Computed values

Compound  Space group  System  Method  Remark  Result  experimental value
rock-salt ZnO  Fm-3m  Hf substituting for Zn, 1 in 27  HSE06  -  calculated largest Eg near the Fermi energy 2.280 eV; calculated HOMO-LUMO gap 0.000 eV  undoped ZnO (wurtzite, P63mc): band gap = 3.2 eV
cinnabar-phase CdTe  -  nickel dopant on a cadmium site (Ni_Cd), 1 in 12  r²SCANh  doubtful  calculated largest Eg near the Fermi energy 0.874 eV; calculated HOMO-LUMO gap 0.874 eV  undoped CdTe (phase not stated): band gap = 1.44 eV (298 K, one of two polymorphs)
In5P2As3  C2  Te substituting for P, 1 in 6  HSE06  -  calculated largest Eg near the Fermi energy 0.554 eV; calculated HOMO-LUMO gap 0.000 eV  In5P2As3 (alloy, F-43m): band gap = 0.79 eV (film, 77 K, photoluminescence)
trirutile NiTa2O6  -  bismuth dopant on a tantalum site (Bi_Ta), 1 in 8  DD-RSH-CAM  -  calculated largest Eg near the Fermi energy 3.590 eV; calculated HOMO-LUMO gap 3.590 eV; net spin magnetization integrated over the cell 8 μB; maximum site-projected spin moment 1.852 μB  -
Ba2YB2O6Cl  P21/m  neutral Ba vacancy (15-fold site), 48-atom cell  HSE06  -  calculated largest Eg near the Fermi energy 4.713 eV; calculated HOMO-LUMO gap 0.119 eV; net spin magnetization integrated over the cell 2 μB; maximum site-projected spin moment 0.364 μB  -
InAl3AsSb3  Pm  -  DD-PBE0+SOC  -  calculated largest Eg near the Fermi energy 0.509 eV; calculated HOMO-LUMO gap 0.509 eV  -
Hg4ZnSeTe4  I-4  neutral native tellurium interstitial (Te_i), 30-atom cell  HSE06  -  calculated largest Eg near the Fermi energy 0.684 eV; calculated HOMO-LUMO gap 0.684 eV  -
SrBiVO5  P-1  fluorine dopant on an oxygen site (F_O) (site 3 of 5), 1 in 20  HSE06  -  calculated largest Eg near the Fermi energy 2.272 eV; calculated HOMO-LUMO gap 2.272 eV; net spin magnetization integrated over the cell 1 μB; maximum site-projected spin moment 0.746 μB  -
ordered Mg0.4Cd0.6Te  Cm  vanadium dopant on a cadmium site (site 1 of 2), 1 in 9  HSEsol  -  calculated largest Eg near the Fermi energy 1.527 eV; calculated HOMO-LUMO gap 1.527 eV; net spin magnetization integrated over the cell 3 μB; maximum site-projected spin moment 2.637 μB  Mg0.4Cd0.6Te (alloy, F-43m): band gap = 2.35 eV (film, 5 K)
CdZn3Se2Te2  Amm2  -  vdW-DF3-opt2  -  calculated largest Eg near the Fermi energy 0.462 eV; calculated HOMO-LUMO gap 0.462 eV  -
Cs3CdH5  I4/mcm  neutral vacancy on the cadmium sublattice (V_Cd), 36-atom cell  PBEsol  -  calculated largest Eg near the Fermi energy 2.445 eV; calculated HOMO-LUMO gap 2.445 eV  -
SrSc2Te4  P21/m  Ag substituting for Sr, 1 in 4  r²SCAN  -  calculated largest Eg near the Fermi energy 0.445 eV; calculated HOMO-LUMO gap 0.000 eV  -
HgZn5S4Se2  P1  -  HSE03  -  calculated largest Eg near the Fermi energy 1.809 eV; calculated HOMO-LUMO gap 1.809 eV  -
keatite (SiO2)  -  -  PBEsol  -  calculated largest Eg near the Fermi energy 5.633 eV; calculated HOMO-LUMO gap 5.633 eV  SiO2 (amorphous, fused silica): band gap = 9.0 eV (298 K)
y-Y2Si2O7  -  hydrogen dopant on an oxygen site (H_O) (site 5 of 5), 1 in 28  HSE06  -  calculated largest Eg near the Fermi energy 4.061 eV; calculated HOMO-LUMO gap 2.079 eV; net spin magnetization integrated over the cell 1 μB; maximum site-projected spin moment 0.093 μB  -
GaAl4B3P8  Cm  -  LDA  -  calculated largest Eg near the Fermi energy 0.747 eV; calculated HOMO-LUMO gap 0.747 eV  -